Simulation summary

crystal & space group & case & experiment & method & remark & result \\
\hline
Na$_{2}$LiCoH$_{6}$ & P-3m1, No. 164 & - & - & DFT-PBEsol & - & shear modulus (Hill average) 16.05 GPa; Young's modulus (Hill average) 38.62 GPa; elastic constant C11 56.51 GPa; elastic constant C12 11.77 GPa; elastic constant C13 -2.97 GPa \\
Sc$_{3}$Rh$_{2}$ & - & (0001) surface slab, thickness of about 11 Å, with substitution of the outermost Sc by Zr & - & DFT-r2SCAN & - & work function 2.8 eV \\
TlSbTeO$_{6}$ & P312, No. 149 & - & - & DFT-HSE06 & - & volume 17 Å³ per atom \\
Ga7AlP4As4 & R3m & neutral Ga-on-P antisite (site 4 of 4), 48-atom cell & - & DFT-r2SCAN & doubtful: the moment doesn't fit the electron count, so bands are partly filled on this k-mesh & net spin moment of the cell 1 μB; largest spin moment on one atom 0.134 μB \\
orthorhombic lanthanum gallium oxide & - & - & band gap = 4.4 eV & DFT-HSE06 & - & calculated widest gap near the Fermi level 5.452 eV; calculated gap between filled and empty levels 5.452 eV \\
ZrSnS4 & P1 & Bi substituting for Sn (site 1 of 2), 1 in 4 & - & rVV10 & - & density of states within about 0.4 eV of the Fermi level 0.280 states/eV per atom \\
rock salt lanthanum mononitride & - & - & - & DFT-HSE06 & - & calculated band gap 0.6 eV \\
ordered Hf$_{0.5}$Ti$_{1.5}$P & I4mm, No. 107 & (100) surface plane, d$_{slab}$ = 7.2 Å & - & DFT-HSE06 & - & work function 3.8 eV \\
PdSe$_{6}$I$_{2}$ & P-1, No. 2 & two-dimensional crystal, 1 ML & - & rVV10 & doubtful: it relaxed to a cell whose proportions differ from the given one's by over 8% & hole mass (harmonic mean over directions) 1.089 m_e \\
Cs$_{3}$Au$_{2}$I & C2/c, No. 15 & - & - & WC & doubtful & hole mass (harmonic mean over directions) 1.327 m_e \\
Zr$_{4}$GaPN$_{2}$ & P-6m2, No. 187 & neutral gallium antisite on the nitrogen site (GaN), supercell of 32 atoms & - & r2SCAN+SOC & - & density of states within about 0.4 eV of the Fermi level 0.281 states/eV per atom \\
delafossite CuGaO2 & R-3m & Hg substituting for Ga, 25% Hg & - & DFT-r2SCAN & - & lattice constant a 3.116 Å; lattice constant c 17.11 Å; mean distance from the doped site to its 6 nearest neighbours 2.268 Å; change in volume per atom 9.257 % \\
Ca2Cu2AsSb & P-6m2 & (11-20) surface, 4.3 Å film & - & r2SCAN+rVV10 & - & calculated band gap 1.1 eV \\
Y$_{4}$Ir$_{4}$Ga & C2/m, No. 12 & neutral yttrium monovacancy (VY) (6-fold site), supercell of 27 atoms & - & optB88-vdW & - & density of states within about 0.4 eV of the Fermi level 0.613 states/eV per atom \\
CrIr$_{3}$ & Pm-3m, No. 221 & niobium-for-iridium substitution (NbIr), 4.17% Nb doping & - & DFT-r2SCAN & - & density of states within about 0.4 eV of the Fermi level 0.721 states/eV per atom; spin polarisation near the Fermi level 29.04 %; net spin moment of the cell 12.71 μB; largest spin moment on one atom 2.503 μB \\
CdMg$_{2}$O$_{3}$ & Cmc2$_{1}$, No. 36 & - & - & DFT-r2SCAN & - & mean electron effective mass 0.33 electron masses \\
Pt$_{5}$PdGe$_{2}$Si & Amm2, No. 38 & (010) surface plane, d$_{slab}$ = 17.1 Å & - & DFT-HSE06 & - & work function 4.9 eV \\
Ag2CuSn & P4/mmm & neutral Cu-on-Sn antisite, 32-atom cell & - & optB88-vdW & - & density of states within about 0.4 eV of the Fermi level 0.287 states/eV per atom \\
Mg$_{2}$YPd$_{4}$Al & R-3m, No. 166 & (11-20) surface plane, d$_{slab}$ = 11.3 Å & - & DFT-r2SCAN & - & calculated band gap 0.0 eV \\
La$_{2}$NBi & P4/nmm, No. 129 & (100) surface plane, d$_{slab}$ = 4.8 Å & - & BLYP & - & ionization potential 2.5 eV \\
TiAgAl$_{2}$ & I-4m2, No. 119 & neutral titanium monovacancy (VTi), 36-atom simulation cell, with respect to the elemental phases & - & DFT-r2SCAN & - & formation energy 1.5 eV \\
HfTi$_{5}$N$_{5}$ & P-1, No. 2 & oxygen-for-nitrogen substitution (ON) (site 1 of 3), 1 out of 15 & - & DFT-HSE06 & - & density of states within about 0.4 eV of the Fermi level 0.364 states/eV per atom \\
Cd$_{3}$Se$_{2}$Te & Imm2, No. 44 & (100) surface plane, d$_{slab}$ = 13.2 Å & - & r2SCAN+SOC & - & calculated band gap 1.5 eV \\
ordered Cd$_{0.25}$Hg$_{0.25}$Zn$_{0.5}$Se & Pm, No. 6 & - & - & WC & doubtful: the gap is so narrow that the bands may be inverted & hole mass (harmonic mean over directions) 0.090 m_e \\
NbCoCuIn & F-43m, No. 216 & gallium-for-cobalt substitution (GaCo), 1 out of 8 & - & MACE-MPA-0 (machine-learned potential) & - & substitution energy 0.7 eV \\
Cd3Zn2Te5 & Cm & (010) surface, 4.5 Å film & - & DFT-r2SCAN & - & electron affinity 3.1 eV \\
V2RuIrRh8 & C2/m & - & - & optPBE-vdW & - & formation energy -0.3 eV per atom \\
ordered Mg$_{0.5}$Hg$_{0.5}$S & Cm, No. 8 & - & - & DFT-HSE06 & - & calculated band gap 1.9 eV \\
Hf2ZrTiTe8 & C2/m & - & - & HSE06+D3(BJ) & doubtful: it includes the strain energy of another functional's geometry & formation energy -0.9 eV per atom \\
gamma-TaNO & - & bismuth-for-tantalum substitution (BiTa) (next to 4 N and 2 O), 1 out of 16 & - & optB88-vdW & doubtful: it includes the strain energy of another functional's geometry & substitution energy 7.6 eV \\
Sc3IrGa2Al3 & P-62m & - & - & DFT-PBEsol & - & elastic constant C33 201.0 GPa; elastic constant C44 94.91 GPa; Poisson's ratio (Hill average) 0.221; longitudinal speed of sound in a polycrystal 6.005 km/s; transverse speed of sound in a polycrystal 3.596 km/s; elastic Debye temperature 458.2 K \\
SiSSe & P-1 & - & - & r2SCAN+D3(BJ) & - & lattice constant a 6.171 Å; lattice constant b 6.663 Å; lattice constant c 7.672 Å \\